DFT results

r2SCAN run on NbNiAl2 in P4/mmm finished: lattice constant a = 2.860 Å, lattice constant c = 6.918 Å, density = 6.031 g/cm³, mean distance to the nearest neighbour = 2.568 Å, shortest distance between two atoms = 2.471 Å
r2SCAN run on AgPd₂AuO₄ in P2/m, S_O defect (3-fold site), site fraction 1/12 finished: lattice constant a = 6.360 Å, lattice constant b = 3.067 Å, lattice constant c = 6.462 Å, mean distance from the doped site to its 3 nearest neighbours = 2.238 Å, change in volume per atom = 3.071 %
r2SCAN run on Sr4CaO5 in I4/m finished: lattice constant a = 8.045 Å, lattice constant c = 5.101 Å
r2SCAN run on PtPd₃ in P-6m2 finished: lattice constant a = 2.753 Å, lattice constant c = 9.149 Å
r2SCAN run on NbNi₉Cu₂ in P4/mmm finished: lattice constant a = 3.567 Å, lattice constant c = 10.53 Å
r2SCAN+D3(BJ) run on In5GaSe4S2 in P3m1 finished: lattice constant a = 3.925 Å, lattice constant c = 24.84 Å
r2SCAN+D3(BJ) run on Li₂RuBr₆ in P-31m finished: lattice constant a = 6.497 Å, lattice constant c = 6.129 Å, density = 4.406 g/cm³, mean distance to the nearest neighbour = 2.533 Å, mean spacing of the layers = 6.129 Å
r2SCAN run on Sn₃GeSi₁₀ in Cm, Ga_Si defect (site 9 of 10), site fraction 1/50 finished: lattice constant a = 13.38 Å, lattice constant b = 3.977 Å, lattice constant c = 12.18 Å, mean distance from the doped site to its 4 nearest neighbours = 2.417 Å, change in volume per atom = 0.158 %
r2SCAN run on Hf₄NbZn₅ in P4/mmm finished: lattice constant a = 3.323 Å, lattice constant c = 15.68 Å, density = 10.87 g/cm³, mean distance to the nearest neighbour = 2.817 Å, shortest distance between two atoms = 2.764 Å
PBEsol run on RuFeIrSi in F-43m, Au_Ru defect, dopant: Au, 12.5% finished: lattice constant a = 5.895 Å, mean distance from the doped site to its 8 nearest neighbours = 2.609 Å, change in volume per atom = 1.098 %
r2SCAN run on Mg3Pt12Ge in P4/mmm, Cu substituting for Mg (site 1 of 2), 1 in 6 finished: lattice constant a = 3.925 Å, lattice constant c = 15.65 Å, mean distance from the doped site to its 12 nearest neighbours = 2.745 Å, change in volume per atom = -0.550 %
r2SCAN run on Sc₂C₃N₆ in R-3c, Ti_Sc defect, site fraction 1/8 finished: lattice constant a = 5.918 Å, lattice constant c = 28.94 Å, change in volume per atom = -1.425 %
r2SCAN run on Zr₆Ti₁₂O in R-3m finished: lattice constant a = 9.167 Å, lattice constant c = 14.49 Å
r2SCAN+D3(BJ) run on Ta₂WMoS₈ in P3m1, Se_S defect (site 6 of 8), site fraction 1/32 finished: lattice constant a = 3.250 Å, lattice constant c = 24.61 Å, mean distance from the doped site to its 3 nearest neighbours = 2.539 Å, change in volume per atom = 0.381 %
r2SCAN run on CaSn4Se5 in Immm finished: lattice constant a = 4.254 Å, lattice constant b = 6.011 Å, lattice constant c = 21.32 Å
r2SCAN run on CrMnIrSi in F-43m, Sn_Si defect, site fraction 1/8 finished: lattice constant a = 6.086 Å, mean distance from the doped site to its 8 nearest neighbours = 2.736 Å, change in volume per atom = 2.066 %
r2SCAN run on LaNbO4 in I41/a, Re substituting for Nb, 1 in 8 finished: lattice constant a = 5.405 Å, lattice constant c = 11.63 Å, mean distance from the doped site to its 4 nearest neighbours = 1.853 Å, change in volume per atom = -0.012 %
r2SCAN run on TiGaAl in I41/amd, Zr substituting for Ti, 1 in 8 finished: lattice constant a = 3.966 Å, lattice constant c = 24.24 Å, mean distance from the doped site to its 12 nearest neighbours = 2.873 Å, change in volume per atom = 1.981 %
r2SCAN run on Rb₂Cu₂TiS₄ in P4₂/mcm, Ga_Ti defect, site fraction 1/4 finished: lattice constant a = 5.630 Å, lattice constant c = 13.15 Å, mean distance from the doped site to its 4 nearest neighbours = 2.278 Å, change in volume per atom = 0.365 %
r2SCAN run on RhCo₄Pt₃ in C2/m finished: lattice constant a = 17.60 Å, lattice constant b = 2.682 Å, lattice constant c = 4.610 Å, density = 14.58 g/cm³, mean distance to the nearest neighbour = 2.526 Å, β of the conventional cell = 104.7 °
HSE06 run on SnPt₃S₂Se₆, 2D form finished: lattice constant a = 3.682 Å, lattice constant b = 12.70 Å, height between the outermost atoms = 3.096 Å
r2SCAN run on CsPbAs in Cm finished: lattice constant a = 7.594 Å, lattice constant b = 4.393 Å, lattice constant c = 7.309 Å
r2SCAN run on Nb₃SnS₆ in P6₃22, Sb_Nb defect (site 2 of 2), site fraction 1/12 finished: lattice constant a = 5.895 Å, lattice constant c = 14.38 Å, mean distance from the doped site to its 6 nearest neighbours = 2.714 Å, change in volume per atom = 1.596 %
PBEsol run on Mn₂IrSi in F-43m, Ge_Si defect, site fraction 1/8 finished: lattice constant a = 5.774 Å, mean distance from the doped site to its 8 nearest neighbours = 2.538 Å, change in volume per atom = 0.615 %
r2SCAN run on CaV₂O₅ in Pmmn, Fe_V defect, site fraction 1/8 (remark: not the ground state) finished: lattice constant a = 3.566 Å, lattice constant b = 11.32 Å, lattice constant c = 4.948 Å, mean distance from the doped site to its nearest neighbour = 1.770 Å, change in volume per atom = -0.082 %
HSE06 run on AlB₂P₂As in C2, Sb_P defect (next to 2 Al and 2 B), site fraction 1/12 finished: lattice constant a = 10.82 Å, lattice constant b = 4.959 Å, lattice constant c = 7.084 Å, mean distance from the doped site to its 4 nearest neighbours = 2.413 Å, change in volume per atom = 2.108 %
r2SCAN run on Sc2AlN3 in Pmmn finished: lattice constant a = 3.060 Å, lattice constant b = 4.424 Å, lattice constant c = 9.200 Å
r2SCAN run on Au5GaSn4 in P1, In substituting for Sn (site 2 of 4), 1 in 12 finished: lattice constant a = 5.561 Å, lattice constant b = 6.336 Å, lattice constant c = 6.938 Å, mean distance from the doped site to its 7 nearest neighbours = 3.000 Å, change in volume per atom = -0.313 %
r2SCAN run on SnGe₇ in P-4m2 finished: lattice constant a = 4.096 Å, lattice constant c = 11.58 Å
r2SCAN run on ZrTi2NiSi4 in Pm finished: lattice constant a = 5.102 Å, lattice constant b = 3.688 Å, lattice constant c = 6.315 Å, β of the conventional cell = 96.39 °
r2SCAN run on YSc2Al in P4/mmm, Hf substituting for Y, 1 in 8 finished: lattice constant a = 4.518 Å, lattice constant c = 4.555 Å, mean distance from the doped site to its 12 nearest neighbours = 3.121 Å, change in volume per atom = -1.483 %
PBEsol run on MgCe₂Cu₂ in P4/mbm finished: lattice constant a = 7.709 Å, lattice constant c = 3.597 Å [measured: a = 7.874, c = 3.872 Å (X-ray diffraction)]